Computed values

With GGA-PBEsol, we obtain for cubic double perovskite Ba2CaOsO6 a volume per atom of 14.5 Å3/atom. Measurements on Ba2CaOsO6 (Fm-3m) find a volume of 14.60 Å³/atom (diffraction).

Calculations on GaAlP2 (P-4m2, tetragonal) ((110) biaxial strain, ε = +1.2%) with rSCAN yield a volume per atom of 20.8 Å3/atom.